Computed values

Q: What does r²SCAN+D3(BJ) give for ordered VSe0.25S1.75 in P3m1, #156?
A: The calculated band-gap energy is 0.00 eV.

Q: What does r2SCAN give for a (110)-oriented surface of GaPt4Sc5 in P4/mmm, #123 (film 4.6 angstroms in thickness)?
A: The calculated band-gap energy is 0.00 eV.

Task: estimate the HSE06 result for a (100)-oriented surface of Ag2Pd5La in I4/mmm, #139 (film 10.4 angstroms in thickness).
Answer: calculated band-gap energy 0.00 eV

Task: estimate the r2SCAN result for a (10-11)-oriented surface of Co6Nb4Ta3 in R-3m, #166 (film 8.4 angstroms in thickness).
Answer: calculated band-gap energy 0.00 eV

Task: estimate the HSE12 result for a (100)-oriented film of MoCs2OF5 (approximately 10 Å thick, {110} in cubic notation).
Answer: calculated band-gap energy 3.65 eV

Q: What does BEEF-vdW give for AuRuTi2 in P4/mmm, #123?
A: The calculated band-gap energy is 0.00 eV.

Task: estimate the HSE06 result for Nb4NiPdS8 in P-1.
Answer: calculated band-gap energy 0.00 eV

Task: estimate the PBEsol result for ordered LiTe0.5S1.5 in P2_1/c, #14.
Answer: calculated band-gap energy 0.64 eV
In the lab, it shows an optical gap of 1.95 eV (at an unstated temperature, from the optical absorption spectrum).

Q: What does HSE12s give for a (10-10)-oriented film of AlCu2Ba (thickness: approx. 7 Å, indexing: ordered cell)?
A: The calculated band-gap energy is 0.00 eV.

Q: What does HISS give for a (110)-oriented surface of Sn6In5 in C2/m, #12 (film 10.8 angstroms in thickness)?
A: The calculated band-gap energy is 0.00 eV.

Q: What does HSE12 give for the (110) surface of Mg4In3Ga in P4/mmm (6.8 Å film)?
A: The calculated band-gap energy is 0.00 eV.

Task: estimate the r²SCAN+D4 result for a (010)-oriented surface of LuSeO3F in P2_1/m, #11 (film 13.8 angstroms in thickness).
Answer: calculated band-gap energy 4.37 eV

Task: estimate the HISS result for a (11-20)-oriented surface of TiHf2SiC4 in P3m1, #156 (film 6.8 angstroms in thickness).
Answer: calculated band-gap energy 1.64 eV

Task: estimate the r2SCAN result for a (100)-oriented surface of Pd4La2P3 in I-4m2, #119 (film 8.3 angstroms in thickness).
Answer: calculated band-gap energy 0.00 eV

Task: estimate the HSEsol result for the (10-10) surface of KRhSe2 in P-3m1 (9.9 Å film).
Answer: calculated band-gap energy 1.17 eV

Q: What does r2SCAN give for a (001)-oriented film of AlNi2Pt6 (about 8 Å thick, orientation given in the ordered crystal's axes, with iridium in place of the outermost platinum)?
A: The calculated band-gap energy is 0.00 eV.

Task: estimate the PBEsol+DMFT result for the (110) surface of FeNiCu2 in P4mm (5.3 Å film).
Answer: calculated band-gap energy 0.00 eV

Task: estimate the HSE12s result for Pd4Ni4PtFeMn2 in P1, #1.
Answer: calculated band-gap energy 0.00 eV

Q: What does PBEsol give for a (11-20)-oriented surface of Bi2AcLi3 in P-3m1, #164 (film 7.1 angstroms in thickness)?
A: The calculated band-gap energy is 0.32 eV.

Task: estimate the N12 result for a (010)-oriented surface of orthorhombic-I HfO2 in Pbca, #61 (film 15.0 angstroms in thickness).
Answer: calculated band-gap energy 3.90 eV
Experimentally, HfO2 (phase not stated) has a band gap of 6.0 eV (gate dielectric).

Q: What does TPSSh give for Zr6TeSSe10 in P1, #1?
A: The calculated band-gap energy is 0.76 eV.

Q: What does HSE06 give for a (11-20) film of Pt2NiAg (about 8 Å thick, with Zn for the outermost Ag)?
A: The calculated band-gap energy is 0.00 eV.

Q: What does HSE12s give for the (001) surface of Ag2TeO3 in P21/c (3.6 Å film)?
A: The calculated band-gap energy is 3.30 eV.

Task: estimate the LDA result for a (100)-oriented surface of Al2ZnSc2 in P4/mbm, #127 (film 6.5 angstroms in thickness).
Answer: calculated band-gap energy 0.00 eV

Q: What does HSE06 give for a (100)-oriented surface of PbSbO2I in Cmcm, #63 (film 8.6 angstroms in thickness)?
A: The calculated band-gap energy is 2.21 eV.
In experiments on bulk PbSbO2I (alloy, I4/mmm), the band gap is 2.48 eV (UV/Vis diffuse reflectance).

Q: What does rVV10 give for a free-standing 2D crystal of Cd2MgCl6 in C2/m, #12 (3 layers thick)?
A: The calculated band-gap energy is 3.55 eV.

Q: What does r2SCAN give for Cd2Zn2Pt4La3 in Imm2, #44?
A: The calculated band-gap energy is 0.00 eV.

Task: estimate the HSE06 result for the (110) surface of WPt3Cu2 in P4/mmm (7.8 Å film).
Answer: calculated band-gap energy 0.00 eV

Task: estimate the HISS result for a (110)-oriented surface of GaZnIr2 in P4/mmm, #123 (film 6.4 angstroms in thickness).
Answer: calculated band-gap energy 0.00 eV

Task: estimate the HSE06 result for a (10-10)-oriented surface of CaAs in P-62m, #189 (film 4.5 angstroms in thickness).
Answer: calculated band-gap energy 0.65 eV

Q: What does HSE06 give for ScPt4Al3 in R-3m?
A: The calculated band-gap energy is 0.00 eV.

Q: What does HSE06 give for a (100)-oriented surface of Al2NiRhLa in P4/nmm, #129 (film 6.4 angstroms in thickness)?
A: The calculated band-gap energy is 0.00 eV.